{"compound": "VSnS4", "space_group": "Cmmm", "system": "at 3 GPa", "method": "DFT-PBEsol", "unit cell dimension a [Å]": 7.929, "b [Å]": 7.967, "lattice parameter c [Å]": 3.709, "ρ [g/cm3]": 4.222, "nearest-neighbor distance averaged over all atoms [Å]": 2.350, "shortest Sn–neighbor distance in the first coordination shell [Å]": 2.500}
{"compound": "YInN2", "space_group": "P4/mmm", "system": "+2% biaxial strain in the (001) plane", "method": "DFT-PBEsol", "unit cell dimension a [Å]": 3.440, "lattice parameter c [Å]": 4.710, "ρ [g/cm3]": 6.905, "nearest-neighbor distance averaged over all atoms [Å]": 2.355, "shortest N–neighbor distance in the first coordination shell [Å]": 2.355, "distance from N to its farthest first-shell neighbor [Å]": 2.432}
{"compound": "Hf4ZrSe10", "space_group": "P-3m1", "method": "r²SCAN+D3(BJ)", "unit cell dimension a [Å]": 3.752, "lattice parameter c [Å]": 30.96, "ρ [g/cm3]": 7.015, "nearest-neighbor distance averaged over all atoms [Å]": 2.668, "shortest Se–neighbor distance in the first coordination shell [Å]": 2.664, "distance from Se to its farthest first-shell neighbor [Å]": 2.682}
{"compound": "Ti3NbB4", "space_group": "Pm", "system": "-1.2% biaxial strain in the (010) plane", "method": "DFT-PBE", "unit cell dimension a [Å]": 4.558, "b [Å]": 3.084, "lattice parameter c [Å]": 6.064, "ρ [g/cm3]": 5.449, "nearest-neighbor distance averaged over all atoms [Å]": 2.089, "shortest Nb–neighbor distance in the first coordination shell [Å]": 2.373}
{"compound": "KLaIrO4", "space_group": "I4mm", "system": "-0.75% biaxial strain in the (110) plane", "method": "DFT-PBEsol", "unit cell dimension a [Å]": 3.905, "lattice parameter c [Å]": 12.42, "ρ [g/cm3]": 7.616, "nearest-neighbor distance averaged over all atoms [Å]": 2.097, "shortest Ir–neighbor distance in the first coordination shell [Å]": 1.972, "distance from Ir to its farthest first-shell neighbor [Å]": 2.047}
{"compound": "Cu2Ag5In3", "space_group": "Pm", "system": "at 3 GPa", "method": "DFT-PBE", "unit cell dimension a [Å]": 6.615, "b [Å]": 3.054, "lattice parameter c [Å]": 9.315, "ρ [g/cm3]": 9.112, "nearest-neighbor distance averaged over all atoms [Å]": 2.737, "shortest Cu–neighbor distance in the first coordination shell [Å]": 2.658}
{"compound": "NiCuAl3", "space_group": "P3m1", "system": "at 2.5 GPa", "method": "DFT-PBEsol", "unit cell dimension a [Å]": 4.036, "lattice parameter c [Å]": 4.858, "ρ [g/cm3]": 4.924, "nearest-neighbor distance averaged over all atoms [Å]": 2.412, "shortest Ni–neighbor distance in the first coordination shell [Å]": 2.392, "distance from Ni to its farthest first-shell neighbor [Å]": 2.728}
{"compound": "orthorhombic PtGe", "experimental value": "a = 5.719, b = 3.697, c = 6.084 Å (diffraction, on the paper's own axes)", "method": "DFT-r2SCAN", "unit cell dimension a [Å]": 5.774, "b [Å]": 3.719, "lattice parameter c [Å]": 6.117, "ρ [g/cm3]": 13.54, "nearest-neighbor distance averaged over all atoms [Å]": 2.484, "shortest Ge–neighbor distance in the first coordination shell [Å]": 2.484}
{"compound": "1T-PtSe2", "space_group": "P-3m1", "system": "-2% biaxial strain in the (0001) plane", "experimental value": "unstrained PtSe2 (CdI2 type (C6), P-3m1): a = 3.72, c = 5.06 Å; unstrained PtSe2 (P-3m1): density 9.53 g/cm³", "method": "PBE+D3(BJ)", "unit cell dimension a [Å]": 3.696, "lattice parameter c [Å]": 4.961, "ρ [g/cm3]": 9.987, "nearest-neighbor distance averaged over all atoms [Å]": 2.511, "shortest Pt–neighbor distance in the first coordination shell [Å]": 2.511, "distance from Pt to its farthest first-shell neighbor [Å]": 2.511}
{"compound": "RuCo", "space_group": "Pm", "method": "DFT-PBEsol", "unit cell dimension a [Å]": 4.439, "b [Å]": 2.581, "lattice parameter c [Å]": 8.445, "ρ [g/cm3]": 11.17, "nearest-neighbor distance averaged over all atoms [Å]": 2.516, "β angle of the conventional unit cell [deg]": 100.4}
{"compound": "α-MoSi2", "space_group": "I4/mmm", "experimental value": "a = 3.2, c = 7.85 Å (tetragonal), density 6.2 g/cm³ (tetragonal, 293 K)", "method": "DFT-PBE", "unit cell dimension a [Å]": 3.215, "lattice parameter c [Å]": 7.871, "ρ [g/cm3]": 6.209, "nearest-neighbor distance averaged over all atoms [Å]": 2.604, "shortest Si–neighbor distance in the first coordination shell [Å]": 2.596, "distance from Si to its farthest first-shell neighbor [Å]": 2.639}
{"compound": "Zr3MoN4", "space_group": "P-6m2", "method": "DFT-r2SCAN", "unit cell dimension a [Å]": 3.100, "lattice parameter c [Å]": 11.07, "ρ [g/cm3]": 7.675, "nearest-neighbor distance averaged over all atoms [Å]": 2.234}